formula, symmetry, system, method, remark, result, lab value
ScNiRh2B2, "Cccm, no. 66", -, r²SCAN, -, formation energy -0.64 eV/atom, -
MoIr5, "Cmmm, no. 65", under 12 GPa, AM05, -, density of states within about 0.2 eV of the Fermi level 0.709 states/eV per atom, -
TlO3Cl, R3m, -, GGA-PBEsol, -, calculated smallest direct gap 4.411 eV, -
V4Mo, "R-3m, no. 166", under 16 GPa, PET-OMAD-S (machine-learned potential), -, volume 12.4 Å³/atom, -
CaGeTe2, "P4/mmm, no. 123", -, ωB97X, -, calculated band gap 4.54 eV, -
Ni2AuAl, P4/mmm, -, SCAN, "doubtful: the average over energy may be far from the value at the Fermi level itself, and can even change the other way", density of states within about 0.2 eV of the Fermi level 0.441 states/eV per atom; mean Fermi velocity 2.158 10⁵ m/s, -
ZrNb2C2, "Immm, no. 71", -, MACE-MPA-0 (machine-learned potential), -, formation energy -0.65 eV/atom, -
ZrTi3Te8, "R-3m, no. 166", -, HSE06+D3(BJ), -, calculated band gap 0.00 eV, -
FeNiP, "P-62m, no. 189", shear strain of +3.6% between the [11-20] and [0001] directions, PBEsol+DMFT, -, largest lasting moment of a d shell in the paramagnet 1.177 μB; largest instantaneous moment of a d shell 2.032 μB; mass enhancement of the quasiparticles 2.785, -
AgScO2, R-3m, -, WC, -, calculated band gap 0.00 eV, "optical gap = 3.8 eV (powder, diffuse reflectance)"
HfCoNiSi3, "R3m, no. 160", under 4 GPa, r2SCAN-L, -, density of states within about 0.2 eV of the Fermi level 0.328 states/eV per atom, -
sodium monoxide, "P4_2/mnm, no. 136", -, HSE, -, volume 16.4 Å³/atom, Na2O (Fm-3m): volume = 14.25 Å³/atom (diffraction)
Ca3YLu2Rh6, "Cmmm, no. 65", -, PET-OMat-S (machine-learned potential), -, volume 19.8 Å³/atom, -
Al7NP6, "I-4m2, no. 119", -, GGA-PBEsol, -, hole mass (harmonic mean over directions) 0.371 m_e; shear modulus (Hill average) 48.84 GPa; Young's modulus (Hill average) 125.1 GPa; elastic constant C11 172.2 GPa; elastic constant C12 49.92 GPa, -
L12 TiRh3, -, -, r²SCAN, without LO-TO splitting, highest zone-center phonon frequency 221 cm-1, -
WZrTi2N4, "Pmm2, no. 25", -, LDA, doubtful: it includes the strain energy of another functional's geometry, formation energy -1.70 eV/atom, -
isoferroplatinum (FePt3), -, -, MEAM (force field), not the ground state, lowest optical phonon at the zone centre (negative if imaginary) 122.8 cm⁻¹, -
pyrite-type SiN2, -, "ε = +2% along [111], all other strain components zero", N12, -, "energy relative to the unstrained cell 7.439 meV/atom; uniaxial stress, positive in tension 17.15 GPa", -
vanadium(IV) sulfide, "Pa-3, no. 205", fixed MnS2 cell, MACE-MPA-0 (machine-learned potential), without LO-TO splitting, highest zone-center phonon frequency 420 cm-1, "unstrained VS2 (P-3m1): highest zone-centre phonon = 390 cm⁻¹ (powder, 5 K, far-infrared absorption in a CsI pellet)"
SrCa2O3, "Immm, no. 71", -, HSE06+BSE, -, binding energy of the lowest direct exciton 0.654 eV; energy of the lowest bright exciton 3.517 eV; refractive index at 589 nm with excitons 2.005, -
HfAgCu, "P4/nmm, no. 129", -, PET-OMat-S (machine-learned potential), without LO-TO splitting, highest zone-center phonon frequency 186 cm-1, -
Hf3Pt2, P-3m1, -, rSCAN, -, formation energy -0.80 eV/atom, -
Na2Sc2S3Te, "C2, no. 5", -, r²SCAN, doubtful: it relaxed to a cell whose proportions differ from the given one's by over 8%, formation energy -1.66 eV/atom, -
CsCdP, "P4/nmm, no. 129", -, TM, -, formation energy -0.38 eV/atom, -